| crystal | symmetry | system | theory | result | expt. |
|---|---|---|---|---|---|
| Hf3SiO8 | Immm | -1.5% biaxial strain in the (100) plane | DFT (r2SCAN) | lattice parameter a 6.232 Å; b 6.465 Å; lattice constant c 6.527 Å; density 8.733 g cm⁻³; average distance from each atom to its closest neighbor 1.894 Å; shortest Si–X distance (X in the first shell) 1.800 Å | - |
| CoNiSi4 | P4/nmm | - | DFT-PBE | lattice parameter a 3.798 Å; lattice constant c 10.83 Å; density 4.889 g cm⁻³; average distance from each atom to its closest neighbor 2.313 Å | - |
| Ni<sub>15</sub>Cu<sub>4</sub>Ga | P4/mmm | - | DFT-PBE | lattice parameter a 3.545 Å; lattice constant c 17.69 Å | - |
| Ca<sub>3</sub>H<sub>2</sub>I<sub>4</sub> | I4/mmm | P = 1.5 GPa | DFT (r2SCAN) | lattice parameter a 8.793 Å; lattice constant c 8.366 Å; density 3.234 g cm⁻³; average distance from each atom to its closest neighbor 2.619 Å; shortest I–X distance (X in the first shell) 3.040 Å; longest I–neighbour distance in the first coordination sphere 3.109 Å | - |
| Mg<sub>3</sub>Zn<sub>4</sub>O<sub>7</sub> | Cm | Cm ordered phase, 48% dissimilar pairs | DFT (r2SCAN) | lattice parameter a 13.99 Å; b 3.231 Å; lattice constant c 7.899 Å; density 4.476 g cm⁻³; average distance from each atom to its closest neighbor 1.967 Å; cell angle beta (conventional cell) 112.0 degrees | - |
| cubic perovskite LiBaF<sub>3</sub> | - | - | DFT-PBEsol | lattice parameter a 3.955 Å; density 5.403 g cm⁻³; average distance from each atom to its closest neighbor 2.141 Å; shortest F–X distance (X in the first shell) 1.977 Å; longest F–neighbour distance in the first coordination sphere 1.977 Å | a = 3.996 Å (inverse cubic perovskite, X-ray powder diffraction), density = 5.2 g/cm³ |
| B8N7P | Cm | -0.8% uniaxial strain along [100] | DFT-PBE | lattice parameter a 8.739 Å; b 2.647 Å; lattice constant c 9.240 Å; density 3.400 g cm⁻³; average distance from each atom to its closest neighbor 1.587 Å; shortest B–X distance (X in the first shell) 1.546 Å | - |
| Pb<sub>2</sub>TiHfO<sub>6</sub> | Amm2 | P = 6 GPa | DFT-PBEsol | lattice parameter a 3.979 Å; b 7.911 Å; lattice constant c 8.069 Å; density 9.633 g cm⁻³; average distance from each atom to its closest neighbor 2.041 Å; shortest O–X distance (X in the first shell) 1.803 Å | - |
| Fe<sub>3</sub>Cu<sub>7</sub>Sn<sub>3</sub> | P6<sub>3</sub> | - | DFT-PBE | lattice parameter a 7.292 Å; lattice constant c 8.106 Å | - |
| Ag<sub>2</sub>PbSnS<sub>4</sub> | C2/m | uniaxial strain ε = +1.6% along [100] | DFT-PBEsol | lattice parameter a 12.68 Å; b 3.847 Å; lattice constant c 6.780 Å; density 6.859 g cm⁻³; average distance from each atom to its closest neighbor 2.676 Å; shortest Ag–X distance (X in the first shell) 2.642 Å | - |
| GeSnHf2O6 | P4/mmm | at 2 GPa | DFT-PBEsol | lattice parameter a 4.077 Å; lattice constant c 8.154 Å; density 7.892 g cm⁻³; average distance from each atom to its closest neighbor 2.201 Å; average distance from the Ge site to its 12 nearest neighbors 2.867 Å | - |
| ordered Si<sub>0.5</sub>Ge<sub>0.25</sub>Sn<sub>0.25</sub> | R3m | uniaxial strain ε = +1% along [0001] | DFT-PBE | lattice parameter a 4.106 Å; lattice constant c 20.55 Å; density 4.109 g cm⁻³; average distance from each atom to its closest neighbor 2.483 Å; shortest Ge–X distance (X in the first shell) 2.430 Å; longest Ge–neighbour distance in the first coordination sphere 2.597 Å | - |
| Fe<sub>3</sub>Co<sub>3</sub>Ni<sub>2</sub> | Pmmm | P = 2 GPa | DFT-PBEsol | lattice parameter a 3.432 Å; b 3.485 Å; lattice constant c 7.066 Å; density 9.070 g cm⁻³; average distance from each atom to its closest neighbor 2.443 Å; shortest Fe–X distance (X in the first shell) 2.438 Å | - |
| SnSSe | P-3m1 | -1.6% biaxial strain in the (0001) plane | PBE+D3(BJ) | lattice parameter a 3.695 Å; lattice constant c 11.99 Å; density 5.381 g cm⁻³; average distance from each atom to its closest neighbor 2.625 Å; shortest Se–X distance (X in the first shell) 2.688 Å; longest Se–neighbour distance in the first coordination sphere 2.688 Å | unstrained SnSSe (CdI2 type (C6), P-3m1): a = 3.716 Å |
| BiMn6CoO12 | P1 | - | PBE+U | lattice parameter a 6.521 Å; b 6.522 Å; lattice constant c 6.559 Å | - |
| ScCu2GaO4 | P-3m1 | - | DFT-PBE | lattice parameter a 3.139 Å; lattice constant c 11.53 Å; density 5.161 g cm⁻³; average distance from each atom to its closest neighbor 1.911 Å | - |
| GaP | R-3m | - | DFT-PBE | lattice parameter a 3.882 Å; lattice constant c 19.30 Å; density 3.983 g cm⁻³; average distance from each atom to its closest neighbor 2.311 Å | GaP (F-43m): density = 4.14 g/cm³ |
| NdCoGa<sub>4</sub> | Cmcm | - | DFT-PBE | lattice parameter a 4.173 Å; b 15.92 Å; lattice constant c 6.496 Å | - |
| Al<sub>2</sub>NP | P3m1 | (0001) biaxial strain, ε = -2% | DFT (r2SCAN) | lattice parameter a 3.394 Å; lattice constant c 5.808 Å; density 2.836 g cm⁻³; average distance from each atom to its closest neighbor 2.010 Å; shortest N–X distance (X in the first shell) 1.894 Å; longest N–neighbour distance in the first coordination sphere 2.025 Å | - |
| TiMo | Cmmm | (001) biaxial strain, ε = +0.5% | DFT-PBE | lattice parameter a 3.194 Å; b 4.690 Å; lattice constant c 4.278 Å; density 7.453 g cm⁻³; average distance from each atom to its closest neighbor 2.669 Å; shortest Ti–X distance (X in the first shell) 2.669 Å | - |
| ordered Mg<sub>0.5</sub>Hg<sub>0.5</sub>Se | P3m1 | uniaxial strain ε = -2.25% along [1-100] | DFT-PBEsol | lattice parameter a 4.232 Å; lattice constant c 6.951 Å; density 5.798 g cm⁻³; average distance from each atom to its closest neighbor 2.592 Å; shortest Se–X distance (X in the first shell) 2.570 Å; longest Se–neighbour distance in the first coordination sphere 2.654 Å | - |
| ordered Hf<sub>0.5</sub>Ti<sub>0.5</sub>O<sub>2</sub> | Pc | uniaxial strain ε = +0.75% along [001] | DFT (r2SCAN) | lattice parameter a 4.824 Å; b 5.316 Å; lattice constant c 5.033 Å; density 7.498 g cm⁻³; average distance from each atom to its closest neighbor 1.924 Å; shortest Hf–X distance (X in the first shell) 2.045 Å | unstrained Hf0.5Ti0.5O2 (Pbcn): density = 7.21 g/cm³ |
| EuYSi<sub>4</sub>N<sub>7</sub> | P6<sub>3</sub>mc | - | PBE+U | lattice parameter a 6.050 Å; lattice constant c 9.877 Å | a = 6.012, c = 9.787 Å (powder X-ray diffraction) |
| In<sub>2</sub>GaAlSb<sub>4</sub> | P-4m2 | - | DFT (r2SCAN) | lattice parameter a 4.492 Å; lattice constant c 12.72 Å; density 5.261 g cm⁻³; average distance from each atom to its closest neighbor 2.722 Å; shortest Ga–X distance (X in the first shell) 2.689 Å; longest Ga–neighbour distance in the first coordination sphere 2.689 Å | - |
| SrV<sub>2</sub>P<sub>4</sub>O<sub>14</sub> | P-1 | uniaxial strain ε = +0.75% along [010] | DFT-PBEsol | lattice parameter a 4.806 Å; b 7.176 Å; lattice constant c 7.795 Å; density 3.476 g cm⁻³; average distance from each atom to its closest neighbor 1.616 Å; shortest V–X distance (X in the first shell) 1.930 Å | - |
| TmMn<sub>3</sub>Fe<sub>4</sub>O<sub>12</sub> | Immm | - | PBE+U | lattice parameter a 7.496 Å; b 7.505 Å; lattice constant c 7.519 Å | - |
| α-PbO2-type GeO<sub>2</sub> | - | - | DFT-PBEsol | lattice parameter a 4.326 Å; b 5.345 Å; lattice constant c 4.791 Å; density 6.274 g cm⁻³; average distance from each atom to its closest neighbor 1.876 Å | GeO2 (phase not stated): density = 4.228 g/cm³ (298 K) |
| TaNbAsP | Cm | - | DFT (r2SCAN) | lattice parameter a 12.08 Å; b 3.392 Å; lattice constant c 10.15 Å; density 9.472 g cm⁻³; average distance from each atom to its closest neighbor 2.557 Å; cell angle beta (conventional cell) 106.3 degrees | - |
| CsKMn2F6 | P4/mmm | - | PBE+U | lattice parameter a 6.125 Å; lattice constant c 4.313 Å | - |
| ordered PbS<sub>0.8</sub>Te<sub>0.2</sub> | I4/m | - | DFT-PBEsol | lattice parameter a 9.483 Å; lattice constant c 6.040 Å; density 7.899 g cm⁻³; average distance from each atom to its closest neighbor 2.909 Å | - |
| CaZnO<sub>2</sub> | P-4m2 | (001) biaxial strain, ε = -0.75% | DFT-PBEsol | lattice parameter a 3.791 Å; lattice constant c 3.618 Å; density 4.390 g cm⁻³; average distance from each atom to its closest neighbor 2.056 Å; shortest O–X distance (X in the first shell) 1.997 Å; longest O–neighbour distance in the first coordination sphere 2.232 Å | - |
| FeCoNi | Imm2 | uniaxial strain ε = -0.5% along [010] | DFT-PBEsol | lattice parameter a 2.450 Å; b 3.497 Å; lattice constant c 7.470 Å; density 9.000 g cm⁻³; average distance from each atom to its closest neighbor 2.450 Å; shortest Fe–X distance (X in the first shell) 2.450 Å | - |